With DFT (LDA), we obtain for MoW₂NbSe₈ (space group Pmm2, No. 25) a theoretical band gap of 0.00 eV. With DFT-PBE, we obtain for Sn₄Pb₄CuAu (space group C2, No. 5) (ε_biax = +2% in the (001) plane) a theoretical band gap of 0.00 eV. With PBE0@PBE, we obtain for Al₃GaIn₂N₆ (space group Cm, No. 8) (ε_biax = -1.2% in the (001) plane) a theoretical band gap of 3.28 eV. With DFT-HSE06, we obtain for MoWSi₄ (space group P2, No. 3) (ε_biax = -1.5% in the (001) plane) a theoretical band gap of 0.48 eV. Calculations on WSSe (space group P-6m2) (+1% biaxial strain in the (0001) plane) with DFT-HSE06 yield a theoretical band gap of 1.13 eV. Measurements on WSSe (P3m1) find an optical gap of 1.9 eV (film, 1 layer, 0 K, photoluminescence). With DFT-HSE06, we obtain for a sheet of AuInSe2 a theoretical band gap of 0.00 eV. With GFN1-xTB (tight binding), we obtain for W₄SSe₇ (space group P3m1, No. 156) (ε_biax = -2.4% in the (0001) plane) a theoretical band gap of 1.01 eV. Calculations on Al3B5N8 (space group Pmm2) (at 1 GPa) with HSE06@PBE yield a theoretical band gap of 4.93 eV. Calculations on rutile FeF2 (space group P42/mnm) (+2% biaxial strain in the (001) plane) with DFT-r2SCAN yield a theoretical band gap of 1.11 eV. Calculations on TiTaNbRu3 (space group Pmm2) with DFT-PBE yield a theoretical band gap of 0.00 eV. With r2SCAN+rVV10, we obtain for Sn₂Au₃Ag₃ (space group P-6m2, No. 187) (lattice parameters set to Ag₃Cu₃Sn₂ values) a theoretical band gap of 0.00 eV. With DFT-PBE, we obtain for Al₁₂Mo (space group Im-3, No. 204) ([110]–[001] shear strain: +2.25%) a theoretical band gap of 0.00 eV. With DFT (LDA), we obtain for Zn₅S₂Se₂Te (space group I-4m2, No. 119) a theoretical band gap of 0.77 eV. Calculations on Ga₈CuY₂ (space group P4/mmm, No. 123) (under uniaxial strain of +1% in the [100] direction) with DFT-PBEsol yield a theoretical band gap of 0.00 eV. With HSE06@PBE, we obtain for KMgYN2 (space group P-4m2) (at 3 GPa) a theoretical band gap of 2.28 eV. With GW (G₀W₀@PBE), we obtain for AlGaN₂ (space group Pmc2₁, No. 26) (under uniaxial strain of -3% in the [010] direction) a theoretical band gap of 4.36 eV. Calculations on WTi3O8 (space group Cmmm) with HSEsol yield a theoretical band gap of 0.00 eV. Calculations on GaScO₃ (space group P6₃/mmc, No. 194) (ε_biax = +2% in the (0001) plane) with r2SCANh yield a theoretical band gap of 4.32 eV. With PBE0, we obtain for Pb₂SeTe (space group P3m1, No. 156) a theoretical band gap of 2.16 eV. As measured, PbSe0.5Te0.5 (alloy, Fm-3m) has a band gap of 0.3 eV (300 K, optical gap). Calculations on a two-dimensional structure of GaSe with DFT-HSE06 yield a theoretical band gap of 3.09 eV. With GLLB-SC, we obtain for GeC₃O₈ (space group C2, No. 5) (ε_biax = +1.5% in the (001) plane) a theoretical band gap of 7.10 eV. With revPBE, we obtain for Pt3PdGeSi3 (space group Pm) a theoretical band gap of 0.00 eV. Calculations on Ti₃ZrO₈ (space group P2/m, No. 10) (ε_biax = -2% in the (010) plane) with GFN1-xTB (tight binding) yield a theoretical band gap of 1.56 eV. Calculations on Pb4SnSe5 (space group I4/mmm) with DFT-HSE06 yield a theoretical band gap of 0.50 eV. Calculations on InGaSSe (space group P-6m2) with PBE+D3(BJ) yield a theoretical band gap of 0.61 eV. Calculations on VCrS₄ (space group Imma, No. 74) (under 2 GPa pressure) with DFT-HSE06 yield a theoretical band gap of 0.00 eV. With PBE0@PBE, we obtain for Zn₃Cd₃Mg₂O₈ (space group P3m1, No. 156) (under uniaxial strain of -1.2% in the [0001] direction) a theoretical band gap of 2.40 eV. With WC, we obtain for SnTi₂MnO₆ (space group R3, No. 146) a theoretical band gap of 1.24 eV. With GW (G₀W₀@PBE), we obtain for Ga₂SeS (space group P-6m2, No. 187) a theoretical band gap of 1.96 eV. With GLLB-SC, we obtain for AuCu2I3 (space group P3m1) a theoretical band gap of 1.40 eV. With DFT-HSE06, we obtain for HfAg₄Se₂S₂ (space group P-42₁m, No. 113) a theoretical band gap of 2.07 eV. With PBE0@PBE, we obtain for CdPb₂As₂ (space group Cmc2₁, No. 36) ([100]–[001] shear strain: +3%) a theoretical band gap of 1.15 eV.